crystal & space group & functional & enthalpy of formation [eV per atom] & lab value \\
\hline
Sr$_{2}$YRhO$_{6}$ & P2$_{1}$/c, monoclinic & r2SCAN & -2.54 & - \\
LiHgI$_{3}$ & Cmc2$_{1}$, orthorhombic & r²SCAN+rVV10 & -0.74 & - \\
Sr$_{11}$Ru$_{10}$O$_{33}$ & P-1, triclinic & r2SCAN & -2.05 & - \\
TcSbO$_{2}$F$_{8}$ & P2$_{1}$/c, monoclinic & r²SCAN+rVV10 & -2.21 & - \\
MgCu$_{2}$Au$_{6}$ & C2/m, monoclinic & r2SCAN & -0.17 & - \\
Fr5ClF4 & C2/m & r²SCAN+rVV10 & -2.68 & - \\
Pd$_{5}$Zn & Cmmm, orthorhombic & r2SCAN & -0.24 & - \\
Ti$_{2}$Ir$_{5}$Ge & Pbam, orthorhombic & r2SCAN & -0.79 & - \\
In$_{2}$Sn$_{3}$Bi$_{2}$ & Pnnm, orthorhombic & r²SCAN+rVV10 & 0.12 & - \\
C$_{12}$H$_{12}$CuN$_{8}$ & P-1, triclinic & r²SCAN+rVV10 & 0.08 & - \\
TlAgPuBr6 & P-31c & r²SCAN+rVV10 & -1.17 & - \\
Ti$_{4}$GeSi$_{3}$ & P2$_{1}$/m, monoclinic & r2SCAN & -0.75 & - \\
U$_{3}$Co$_{2}$Ge$_{7}$ & Cmmm, orthorhombic & r2SCAN & -0.40 & - \\
Ti$_{5}$Si$_{4}$ & P4$_{1}$2$_{1}$2, tetragonal & r2SCAN & -0.82 & formation enthalpy -0.786 eV/atom (mass spectrometry) \\
CdTcO$_{4}$Br & C2/m, monoclinic & r2SCAN & -1.39 & - \\
Ba$_{2}$NpMoO$_{6}$ & I4/m, tetragonal & r²SCAN+U & -3.02 & - \\
FeRh3Al4 & P4/mmm & r2SCAN & -0.92 & - \\
La2Ru3Sn5 & Ibam & r2SCAN & -0.52 & - \\
Y$_{2}$Zn$_{5}$Ge & Cmcm, orthorhombic & r2SCAN & -0.54 & - \\
CuScF5 & C2/c & r²SCAN+U & -3.21 & - \\
BaMn2Fe4O11 & Cc & r²SCAN+U & -1.98 & - \\
TiNi$_{2}$Zn & Fm-3m, cubic & r2SCAN & -0.41 & - \\
Sc6Rh7Ga16 & Fm-3m & r2SCAN & -0.73 & - \\
Ir$_{2}$AuIn$_{4}$ & R-3m, rhombohedral & r2SCAN & -0.21 & - \\